DFT results

compound & space group & case & method & volume per atom [Å3/atom] & lab value \\
\hline
BaS$_{3}$Zr & Cmmm, orthorhombic & - & DFT (r2SCAN) & 26 & - \\
AlCu$_{2}$Y$_{3}$ & P4/mmm, tetragonal & - & SevenNet-l3i5 (machine-learned potential) & 22 & - \\
Al$_{4}$As$_{2}$PSb & I$\bar{4}$2m, tetragonal & uniaxial strain ε = +3% along [100] & DFT-PBEsol & 24 & - \\
Ga$_{4}$InP$_{2}$Sb$_{3}$ & R3m, rhombohedral & - & PET-MAD-S 1.6 (machine-learned potential) & 26 & - \\
Al$_{4}$As$_{4}$CdS & R3m, rhombohedral & under biaxial strain of +0.75% in the (0001) plane & DFT-PBEsol & 23 & - \\
AgAu$_{3}$Li$_{4}$Te$_{4}$ & C2/m, monoclinic & - & DFT-PBEsol & 25 & - \\
HgSe$_{6}$Zn$_{5}$ & C222, orthorhombic & - & Stillinger-Weber (force field) & 24 & - \\
GaGeRb & P6$_{3}$/mmc, hexagonal & - & rSCAN & 30 & - \\
F$_{7}$KLuY & Amm2, orthorhombic & - & r²SCAN+D3(BJ) & 16 & - \\
GaAl3BAs5 & R3m & -0.75% biaxial strain in the (0001) plane & PET-OMat-S (machine-learned potential) & 21 & - \\
Be$_{2}$CuInS$_{4}$ & I$\bar{4}$2m, tetragonal & - & DFT (r2SCAN) & 18 & - \\
AsKNa$_{2}$ & Immm, orthorhombic & - & PET-OMat-S (machine-learned potential) & 26 & - \\
MgYScHfO6 & R3 & - & DFT (LDA) & 12 & - \\
PbSn & R-3m & - & DFT (r2SCAN) & 39 & - \\
MgTl2SnS4 & I-42m & - & hybrid DFT (HSE06) & 26 & - \\
Be$_{3}$Cd$_{2}$MgSe$_{6}$ & C2, monoclinic & - & TM & 22 & - \\
AsBi$_{3}$Sn$_{2}$Zn$_{2}$ & C2, monoclinic & - & PET-MAD-S 1.6 (machine-learned potential) & 32 & - \\
MnO$_{6}$Pd$_{2}$Pt & Cmmm, orthorhombic & under biaxial strain of +0.75% in the (001) plane & MACE-MPA-0 (machine-learned potential) & 12 & - \\
HfMoS2Te2 & P-6m2 & - & DFT (LDA) & 22 & - \\
AlGaInN$_{4}$Y & Pm, monoclinic & - & DFT (r2SCAN) & 13 & - \\
MgSi & Cmcm, orthorhombic & - & DFT-PBEsol & 18 & - \\
BrCl$_{3}$Lu$_{2}$S$_{4}$Sc$_{2}$ & Fmm2, orthorhombic & - & PET-OMAD-S+D3(BJ) (machine-learned potential) & 23 & - \\
CGe & R$\bar{3}$m, rhombohedral & under biaxial strain of +3% in the (10$\bar{1}$0) plane & DFT (r2SCAN) & 13 & - \\
FeIr$_{4}$ & R$\bar{3}$m, rhombohedral & - & DFT (r2SCAN) & 14 & - \\
Al$_{6}$As$_{2}$PSb$_{3}$ & P3m1, trigonal & under biaxial strain of -0.75% in the (0001) plane & PET-OMat-S (machine-learned potential) & 26 & - \\
Ag$_{2}$GeS$_{2}$Te & Imm2, orthorhombic & - & r²SCAN+D3(BJ) & 25 & - \\
CdCl2-type Cl$_{2}$Mg & - & - & PBEsol+D3(BJ) & 21 & volume = 21.88 Å³/atom (diffraction) \\
LiCuAl2S4 & I-4 & - & PET-MAD-S 1.6 (machine-learned potential) & 19 & - \\
MoNb$_{4}$ & I4/m, tetragonal & under biaxial strain of -1% in the (001) plane & DFT (r2SCAN) & 17 & - \\
CaHfSb & P4/nmm, tetragonal & - & r²SCAN+SOC & 26 & - \\
CdRhPdZn & F-43m & - & OFR2 & 15 & - \\
AuMg$_{3}$Pt$_{2}$ & P4/mmm, tetragonal & under 3 GPa pressure & vdW-DF-C09 & 16 & - \\